Calculated properties

With PET-OMAD-S+D3(BJ) (machine-learned potential), we obtain for ZnS in P3m1 (-1% (10-10) biaxial strain) a volume of 18.5 Å³/atom. In experiments on unstrained ZnS (16-layer polytype, P63mc), the volume is 19.78 Å³/atom (diffraction).
With DFT (PBEsol), we obtain for K2TeI4 in I4/mmm a lowest optical phonon at the zone centre (negative if imaginary) of 27.01 cm⁻¹, a mean electronic relative permittivity of 4.553 and a long-wavelength refractive index (mean over directions) of 2.134.
With HSE06 hybrid DFT, we obtain for HfZr2VN4 in Pmmm a net magnetic moment of 0.27 μB/atom.
Calculations on TiO2-II (-1.5% biaxial strain parallel to (001), zero out-of-plane strain) with DFT (PBEsol) yield a lowest optical phonon at the zone centre (negative if imaginary) of 157.4 cm⁻¹, a mean electronic relative permittivity of 7.441 and a long-wavelength refractive index (mean over directions) of 2.728. In the lab, unstrained TiO2 (phase not stated) shows a refractive index of 2.7 (at 632 nm, 298 K). In the lab, unstrained TiO2 (rutile, P42/mnm) shows an electronic permittivity of 7.3 (square of refractive index).
Calculations on Au2ZnSiSe2Te2 in C2 with DFT (PBEsol) yield a static dielectric constant of 14.5.
With AM05, we obtain for Sc2Te3 in R-3c (remark: doubtful: the gap is so narrow that the bands may be inverted) a mean electron effective mass of 0.61 m_e.
With HSE06 hybrid DFT, we obtain for CO2 in C2 a calculated band gap of 10.10 eV.
Calculations on Ag2TaAsO6 in P-1 with r2SCAN meta-GGA (remark: without LO-TO splitting) yield a highest zone-center phonon frequency of 916 cm-1.
With SevenNet-0 (machine-learned potential), we obtain for LaPtP in P63/mmc a formation energy of -1.41 eV/atom.
With WC, we obtain for Mn4GaC in I422 (remark: not the ground state; doubtful) a density of states within about 0.2 eV of the Fermi level of 1.022 states/eV per atom.
With r2SCAN meta-GGA, we obtain for AlGaTe2 in P4/mmm a volume of 25.0 Å³/atom.
With r2SCAN meta-GGA, we obtain for NaRhTe2 in P-3m1 a mean lattice thermal conductivity at 300 K of 4.761 W/(m K), a lattice thermal conductivity across the c axis at 300 K of 6.405 W/(m K), a lattice thermal conductivity along the c axis at 300 K of 1.474 W/(m K) and a mean lattice thermal conductivity at 300 K with a single isotope of each element of 4.836 W/(m K).
Calculations on ZrMoAl6 in P4/mmm with HSE06 hybrid DFT yield a volume of 16.0 Å³/atom.
With PET-OMAD-S (machine-learned potential), we obtain for Rb2AuCl in Cmcm (-1.2% uniaxial strain along [010]) a volume of 35.3 Å³/atom.
Calculations on Ca2MnO3 in Immm with HSE06 hybrid DFT yield a net magnetic moment of 0.54 μB/atom.
Calculations on LiCO3 in R-3c with r2SCAN meta-GGA yield a density of states within about 0.2 eV of the Fermi level of 0.584 states/eV per atom.